DFT results

compound, symmetry, case, experiment, functional, theoretical band-gap energy [eV]
CaLaPd2P2, No. 12, -, -, MS-B86bl, 0.00
Co2PtNi3Al6, -, "film with its surfaces parallel to the (100) planes, thickness ≈ 12 Å, indexed as {102} in the underlying tetragonal cell, Ir substituted for the outermost Co", -, HSE12, 0.00
In2Al3N5, No. 5, "(100)-oriented surface, 3.6 Å thick", -, HSE06, 1.05
CoAl2TeO8, Cmmm, "(010) surface, 9.5 Å film", -, HSE12s, 0.93
Ta5VMo4, No. 123, "(110)-oriented surface, 6.8 Å thick", -, r2SCAN+SOC, 0.00
HfRu2Si2, No. 139, "(100)-oriented surface, 4.0 Å thick", -, PBEsol, 0.00
IrNi4, -, "film with its surfaces parallel to the (100) planes, around 8 Å thick, {310} surface in the parent cubic setting, substitutional Cu on the outermost Ni sites", -, HSE06, 0.00
Pb4SSeTe2, No. 8, "(010)-oriented surface, 11.0 Å thick", -, vdW-DF3-opt1, 0.59
PdAuCuSn2, -, "film with its surfaces parallel to the (11-20) planes, ~9 Å thick, indexed on the ordered crystal's axes, outermost Sn replaced by Sb", -, PBEsol, 0.00
EuCdPb, No. 186, -, -, MS-B86bl, 0.00
Sc2TaNbO8, No. 71, -, -, GW (G₀W₀@HSE06), 4.22
ilmenite-type calcium stannate, -, "(11-20)-oriented surface, 8.3 Å thick", "bulk CaSnO3 (R-3): band gap = 4.4 eV (powder, optical absorption)", PBEsol, 2.15
LaLu2NiAl3Ge2, Amm2, -, -, v2-sregTM, 0.00
V8Mo4Cr, No. 12, "(110)-oriented surface, 7.6 Å thick", -, HSE03, 0.00
CoAgAl5, No. 8, -, -, PBEsol+DMFT, 0.00
TiNb4, No. 12, "(100)-oriented surface, 20.2 Å thick", -, LDA, 0.00